DFT results

LAK run on HfMo2 (Fd-3m) finished: magnetic moment per atom = 0.00 μB/atom
r2SCAN+D4 run on lacunar spinel GaV4Se8 (No. 216) finished: magnetic moment per atom = 0.38 μB/atom [observed: GaV4Se8 (rhombohedral lacunar spinel, R3m): saturation moment per atom = 0.06462 μB (single crystal, in a saturating field, SQUID magnetometry)]
r2SCAN+D3 run on TmNi2B2C (No. 139) (remark: 4f moments left out) finished: magnetic moment per atom = 0.00 μB/atom
r2SCAN0 run on C14 ScOs2 finished: magnetic moment per atom = 0.32 μB/atom
DFT-HSE06 run on A15 Cr3Si (remark: in its own antiferromagnetic order) finished: magnetic moment per atom = 0.00 μB/atom
HSEsol run on Eu3Sb4S9 (No. 62) finished: magnetic moment per atom = 1.31 μB/atom
BEEF-vdW run on gadolinium gallium garnet (Gd3Ga5O12) (remark: in its own antiferromagnetic order) finished: magnetic moment per atom = 0.00 μB/atom
DFT-r2SCAN run on cubic Laves phase NbCo2 finished: magnetic moment per atom = 1.11 μB/atom
HSEsol run on Cr2GeC MAX phase (remark: in its own antiferromagnetic order) finished: magnetic moment per atom = 0.00 μB/atom
optB86b-vdW run on K3GdF6 (P21/c) finished: magnetic moment per atom = 0.70 μB/atom
LAK run on D022 TaPd3 finished: magnetic moment per atom = 0.00 μB/atom
optB88-vdW run on Ni3S2 (R32) finished: magnetic moment per atom = 0.00 μB/atom
revPBE run on cubic perovskite KMnF3 (No. 221) (remark: in its own antiferromagnetic order) finished: magnetic moment per atom = 0.00 μB/atom
vdW-DF2 run on O'3-NaNiO2 (No. 12) finished: magnetic moment per atom = 0.25 μB/atom
r2SCAN0 run on MoF5 (C2/m) finished: magnetic moment per atom = 0.00 μB/atom
B3LYP run on monoclinic CuF2 (remark: in its own antiferromagnetic order) finished: magnetic moment per atom = 0.00 μB/atom